DFT results

1. cubic sodium tetrathioantimonate: DFT-LDA theoretical E_gap 1.8 eV
2. scotlandite (lead sulphite): DFT-LDA cell volume per atom 14 Å³ per atom; vs expt.: volume 14.77 Å³/atom (diffraction)
3. TaTiN2 [P-3m1, #164], neutral Ti-on-Ta antisite, 36-atom cell, μi = μi(pure element): DFT-LDA (remark: doubtful: it includes the strain energy of another functional's geometry) formation enthalpy -0.9 eV
4. ordered Sn0.5Ge0.5O2 [Cmmm, #65], (1 0 0) face, 6.5-Å-thick slab: PBE0@PBE E_vac − E_CBM 6.7 eV
5. ZrHf3CN [Amm2, #38]: PET-OMat-S (machine-learned potential) (remark: without LO-TO splitting) highest optical phonon frequency at Γ 575 1/cm
6. ZrHf2S3Se3 [P3m1, #156]: PBE+D3(BJ) a-axis lattice constant 3.675 Å, lattice parameter c 17.70 Å
7. ZrNCl (zirconium chloronitride) [R-3m, #166], 2D form, 2-layer slab: vdW-DF-cx theoretical minimum direct energy gap 2.108 eV; vs expt.: bulk ZrNCl (R-3m): smallest direct gap 3.4 eV (at an unstated temperature, by optical absorption)
8. Au (gold), film, in (111) orientation,, ~7 Å thick, outermost Au replaced by Ni: DFT (PBEsol) ⟨dNN⟩ 2.592 Å, thickness between the outermost atoms 3.971 Å, shortest interatomic distance between a substituted site and the remainder of the film 2.592 Å
9. CuAl, film, in (11-20) orientation,, ~10 Å thick, outermost Al replaced by Ga: LDA+SOC WF 4.5 eV
10. Ni2HfSb [P63/mmc, #194], (10-10) face, 7.2-Å-thick slab: DFT (PBEsol) γ_surf 2.2 J/m^2
11. LuNi2B2C (lutetium nickel borocarbide) [I4/mmm, #139], (1 0 0) face, 6.8-Å-thick slab: WC WF 4.4 eV
12. CuAu-type copper indium selenide, neutral Cu vacancy, 32-atom cell, μi = μi(pure element): DFT (PBEsol) formation enthalpy 0.4 eV
13. Li2PNO6 [R32, #155], Pt at the Li position, x_Pt = 12.5%: DFT (PBE) a-axis lattice constant 4.984 Å, lattice parameter c 15.85 Å, ⟨dNN⟩ (dopant site, 6-fold coordination) 2.399 Å, relative variation of the volume per atom 3.130 %
14. epsilon-gallium monoselenide, 2D form, 4-layer slab: HSE06@PBE E_vac − E_CBM 3.8 eV; vs expt.: GaSe (phase not stated): electron affinity 3.35 eV
15. Al4PAs3 [Amm2], neutral Cu interstitial, 32-atom cell, from the pure elements: PET-OMat-S (machine-learned potential) formation enthalpy 1.4 eV
16. Ti2FeS4 [C2/m, #12], (0 0 1) face, 15.0-Å-thick slab: r²SCAN+rVV10 (remark: doubtful) theoretical E_gap 0.0 eV